Calculated properties

With HSE06, we obtain for β-Si3N4 (P63/m) (-1.2% biaxial strain in the (0001) plane) a calculated Eg^dir of 5.888 eV. Measurements on unstrained Si3N4 (cubic spinel, Fd-3m) find a band gap of 4.8 eV (powder, soft X-ray absorption and emission spectroscopy).
Calculations on In₂Si₂O₇ (indium pyrosilicate) (No. 12) (+2% biaxial strain in the (001) plane) with GGA-PBE yield a calculated Eg^dir of 2.793 eV.
With PW91, we obtain for rutile-type silicon dioxide a calculated Eg^dir of 4.767 eV. As measured, SiO2 (P42/mnm) has an optical gap of 8.75 eV (single crystal, 290 K, optical absorption threshold).
With GGA-PBEsol, we obtain for a free-standing 2D crystal of In₂BiSbTe₆ (-2% uniaxial strain along a shortest lattice vector) a calculated Eg^dir of 0.318 eV.
With PBE0@PBE, we obtain for Ga₃InSe₃S (No. 156) (+4.5% shear strain between [11-20] and [0001]) a calculated Eg^dir of 1.939 eV.
With LDA, we obtain for ordered Ge₁.₅Si₁.₅N₄ (No. 6) (-1.5% biaxial strain in the (001) plane) a calculated Eg^dir of 3.792 eV.
Calculations on ordered Si₀.₅Ge₀.₅ (No. 156) with HSE06@PBE yield a calculated Eg^dir of 1.559 eV.
Calculations on FeGa₃ (iron trigallide) (No. 136) (+2% biaxial strain in the (001) plane, other dimensions held) with GGA-PBE yield a calculated Eg^dir of 0.710 eV.
Calculations on cubic tricesium hexafluoroaluminate with HSE06 yield a calculated Eg^dir of 8.737 eV.
With B3LYP, we obtain for Ti₂ZrPb₃O₉ (No. 99) (+0.75% biaxial strain in the (001) plane) a calculated Eg^dir of 4.389 eV.
Calculations on AgNa₄KSb₂ (No. 166) with HSE03 yield a calculated Eg^dir of 1.425 eV.
Calculations on WMoS2Se2 (Cm) with PBE0@PBE yield a calculated Eg^dir of 2.615 eV. As measured, WMoS2Se2 (alloy, P63/mmc) has an optical gap of 1.74 eV (nanostructure, UV-Vis absorbance).
With GFN1-xTB (tight binding), we obtain for ST12 germanium (+2.4% uniaxial strain along [110], other dimensions held) a calculated Eg^dir of 0.393 eV.
With GW (G0W0@PBE), we obtain for Si (elemental silicon) (No. 12) a calculated Eg^dir of 1.002 eV. In the lab, Si (Fd-3m) shows a smallest direct gap of 3.48 eV.
With r²SCAN, we obtain for cubic CaZrO3 (Pm-3m) (at 3 GPa) a calculated Eg^dir of 4.237 eV.
Calculations on Al₂GaInSc₈N₁₂ (No. 2) with HSE06 yield a calculated Eg^dir of 1.877 eV.
Calculations on post-perovskite PtCaO₃ with HSE03 yield a calculated Eg^dir of 2.946 eV.
With HSE06+D3(BJ), we obtain for LaAgOS (lanthanum silver oxysulfide) (No. 156) a calculated Eg^dir of 1.103 eV.
Calculations on K2TaNbO6 (Fm-3m) (at 2.5 GPa) with HSE06@PBE yield a calculated Eg^dir of 3.735 eV.
With GW (G0W0@PBEsol), we obtain for InGa2AlSb4 (Pm) a calculated Eg^dir of 0.784 eV.
Calculations on 2H-SiC (P63mc) (+2.4% biaxial strain in the (10-10) plane) with AM05 yield a calculated Eg^dir of 3.744 eV. Measurements on unstrained SiC (cubic, F-43m) find a smallest direct gap of 6.0 eV (300 K).
With GGA-PBEsol, we obtain for ordered Mg₀.₅Hg₀.₅Se (No. 6) a calculated Eg^dir of 0.434 eV.
With HSE06@PBE, we obtain for AlGa₃B₂N₆ (No. 8) a calculated Eg^dir of 4.125 eV.
Calculations on Pb2SnO4 (P42/mbc) (-1.2% biaxial strain in the (100) plane) with PBEsol0 yield a calculated Eg^dir of 3.903 eV.
With revPBE, we obtain for Na2Cd3Te4 (P-43m) (at 1.5 GPa) a calculated Eg^dir of 1.022 eV.
With GGA-PBE, we obtain for ordered Ga₀.₅Al₀.₅N (No. 26) (-3% uniaxial strain along [010], other dimensions held) a calculated Eg^dir of 2.977 eV.
With HSE06, we obtain for Pb₂ZrTiO₆ (lead zirconate titanate 50/50) (No. 25) a calculated Eg^dir of 3.704 eV.
With HSEsol, we obtain for GaIn₂P₃ (No. 44) a calculated Eg^dir of 1.610 eV.
With LAK, we obtain for ordered Ga₀.₅Al₀.₅Sb (No. 156) (+1% uniaxial strain along [1-100]) a calculated Eg^dir of 0.717 eV.
With HSE06, we obtain for GeTiO₄ (No. 216) a calculated Eg^dir of 6.011 eV.
With PW91, we obtain for AlInO₃ (No. 161) a calculated Eg^dir of 2.541 eV.
Calculations on NaLaZr2O6 (I-42m) (at 4 GPa) with optB88-vdW yield a calculated Eg^dir of 3.859 eV.